Calculated properties

Calculations on Cu2SnCl6 (space group R3) (-3% equibiaxial strain in (0001)) with r²SCAN+D3(BJ) yield a lowest optical phonon at the zone centre (negative if imaginary) of 64.88 cm⁻¹.
In experiments on Ge2N2O (Cmc21), the volume is 13.68 Å³/atom (diffraction). With MACE-MPA-0 (machine-learned potential), we obtain for Ge2N2O (space group Cmc2_1) a volume of 14.2 Å³ per atom.
Calculations on LaPdGe (space group P63/mmc) with DFT-HSE06 yield a theoretical band gap of 0.00 eV.
With DFT-PBEsol, we obtain for ordered Zr0.5Ti0.5GeSi (space group C2/m) a volume of 15.9 Å³ per atom.
Calculations on Sn6SiC (space group P3m1) with GFN1-xTB (tight binding) yield a volume of 26.4 Å³ per atom.
Calculations on NaLi2V3O6 (space group Cm) (on the lattice of NaLi2Nb3O6) with PET-OMAD-S (machine-learned potential) (remark: without LO-TO splitting) yield a highest zone-center phonon of 610 cm⁻¹.
With DFT-PBEsol, we obtain for Ge2C3 (space group C2/m) a formation energy of 0.94 eV per atom.
Calculations on AgCu5 (space group Cmmm) with DFT-HSE06 (remark: without LO-TO splitting) yield a highest zone-center phonon of 217 cm⁻¹.
Calculations on CuC2N3 (space group Cmcm) with DFT (LDA) (remark: doubtful: it relaxed to a cell whose proportions differ from the given one's by over 8%) yield a lowest optical phonon at the zone centre (negative if imaginary) of 11.77 cm⁻¹.
With DFT-r2SCAN, we obtain for KNa3S2 (space group P-4m2) an electron effective mass of 0.33 electron masses.
Calculations on In2Al4Se3S3 (space group Cm) with PET-OMat-S+D3(BJ) (machine-learned potential) yield a volume of 24.8 Å³ per atom.
Calculations on TiVTa6 (space group P4/mmm) with DFT-PBEsol yield a phonon-limited resistivity at 300 K of 28.2 μΩ cm.
Calculations on Ti2TaGe (space group Fm-3m) with DFT-PBEsol yield a bulk modulus of 160 GPa.
With vdW-DF3-opt2, we obtain for BaGaN (space group P4/nmm) a density of states within about 0.2 eV of the Fermi level of 0.268 states/eV per atom.
With AM05, we obtain for Mn3Rh (space group Pm-3m) a theoretical band gap of 0.00 eV.
Calculations on BaO4IBr (space group Aea2) with DFT-PBEsol yield a formation energy of -1.00 eV per atom.